DFT results

S substituting for P (6-fold site) in TiCo6P4 [P-6m2] (1 in 12) was studied in PBEsol, where its average DOS within approximately ±0.4 eV of the Fermi level equals 0.828 states/eV per atom.
A neutral Ti vacancy (site 1 of 2) in Ti4C2AsSe [P-6m2] (32-atom cell) was studied in PBEsol, where its average DOS within approximately ±0.4 eV of the Fermi level equals 0.475 states/eV per atom.
Si substituting for Bi in Sr4BiP2 [I-42d] (1 in 4) was studied in optPBE-vdW, where its average DOS within approximately ±0.4 eV of the Fermi level equals 0.779 states/eV per atom.
Te_B in V3B2 [P4/mbm, No. 127] (site fraction 1/12) was studied in HSE12s, where its average DOS within approximately ±0.4 eV of the Fermi level equals 0.262 states/eV per atom.
Within HSE06, Ca2Cu4AlGe3 [C222] is found to have an average DOS within approximately ±0.4 eV of the Fermi level of 0.329 states/eV per atom.
Within PBEsol, Ru_Fe in FePt2Sn4 [P-1, No. 2] (site fraction 1/4) is found to have an average DOS within approximately ±0.4 eV of the Fermi level of 0.511 states/eV per atom, a spin polarization P close to the Fermi level of -12.14 %, a total spin moment ms of the cell of 1.95 Bohr magnetons and a largest local spin magnetic moment μ_spin of 2.330 Bohr magnetons.
VZn7 [Fm-3m] was studied in HSE06, where its average DOS within approximately ±0.4 eV of the Fermi level equals 0.260 states/eV per atom.
Within r²SCAN, V_Ti[0] in Ti3TaC2 [R-3m, No. 166] (24 atoms per supercell) is found to have an average DOS within approximately ±0.4 eV of the Fermi level of 0.562 states/eV per atom.
Within LDA, Fe2AlB2 [P4/mbm, No. 127] is found to have an average DOS within approximately ±0.4 eV of the Fermi level of 0.530 states/eV per atom, a spin polarization P close to the Fermi level of -20.42 % and a largest local spin magnetic moment μ_spin of 1.247 Bohr magnetons. Experimentally, Fe2AlB2 (Cmmm) has an ordered moment of 1.3 μB (for Fe, at 8 K, by neutron diffraction, on a powder).
V_La[0] (11-fold site) in La2AgGa2 [C2/m, No. 12] (30 atoms per supercell) was studied in rMS-RPBEl, where its average DOS within approximately ±0.4 eV of the Fermi level equals 0.807 states/eV per atom.
Pd12CuIn3 [P4/mmm, No. 123] was studied in r2SCAN+D3(BJ)-ATM+SOC, where its average DOS within approximately ±0.4 eV of the Fermi level equals 0.738 states/eV per atom.
Within PBEsol, Zr substituting for Nb in Nb3Rh [Pm-3n] (1 in 24) is found to have an average DOS within approximately ±0.4 eV of the Fermi level of 0.891 states/eV per atom.
Sr substituting for Ca in Ca2IrSn8 [P4/mmm] (1 in 8) was studied in PBEsol, where its average DOS within approximately ±0.4 eV of the Fermi level equals 0.397 states/eV per atom.
V_Tl[0] (8-fold site) in Pd3Tl2Se2 [R-3m, No. 166] (28 atoms per supercell) was studied in rev-vdW-DF2, where its average DOS within approximately ±0.4 eV of the Fermi level equals 0.539 states/eV per atom.
Within GFN1-xTB (tight binding), Sn_Nb (site 1 of 3) in 4H-niobium diselenide (site fraction 1/16) (remark: doubtful: it relaxed to a cell whose proportions differ from the given one's by over 8%) is found to have an average DOS within approximately ±0.4 eV of the Fermi level of 0.966 states/eV per atom.
Within AM05, V_Si[0] (next to 3 Zn) in La2CuZnSi2 [P-6m2, No. 187] (24 atoms per supercell) is found to have an average DOS within approximately ±0.4 eV of the Fermi level of 0.769 states/eV per atom.
Within AM05, Ag5Al3 [R3m, No. 160] (remark: doubtful) is found to have an average DOS within approximately ±0.4 eV of the Fermi level of 0.284 states/eV per atom.
Zr2NiSi3 [Fmmm, No. 69] was studied in MS-PBEl, where its average DOS within approximately ±0.4 eV of the Fermi level equals 0.268 states/eV per atom.
Within LDA (VWN), Ga_Sn in YRh2Sn [I4/mmm, No. 139] (site fraction 1/8) is found to have an average DOS within approximately ±0.4 eV of the Fermi level of 0.442 states/eV per atom.
IrRhPt4Al8 [P2/m, No. 10] was studied in HSE06, where its average DOS within approximately ±0.4 eV of the Fermi level equals 0.117 states/eV per atom and its mixing energy relative to RhPt2Al4 and IrPt2Al4 in the R-3m structure equals 0.255 meV per atom.
Within HISS, cubic potassium copper fluoride is found to have an average DOS within approximately ±0.4 eV of the Fermi level of 0.272 states/eV per atom.
Within r²SCAN, Sc2PtRh7In6 [Pm] (remark: doubtful: the cells may differ in a second way, such as a distortion that only some of them made, so their differences needn't come from the stated change) is found to have an average DOS within approximately ±0.4 eV of the Fermi level of 0.330 states/eV per atom.
Nb_W in D019 WCo3 (site fraction 1/6) was studied in PBEsol+SOC, where its average DOS within approximately ±0.4 eV of the Fermi level equals 0.884 states/eV per atom, its total spin moment ms of the cell equals 5.147 Bohr magnetons, its largest local spin magnetic moment μ_spin equals 0.363 Bohr magnetons and its maximum absolute site-resolved orbital moment m_orb equals 0.014 Bohr magnetons.
Within TASK, Ga substituting for Si in TaVSi [Pnma] (1 in 8) is found to have an average DOS within approximately ±0.4 eV of the Fermi level of 0.357 states/eV per atom.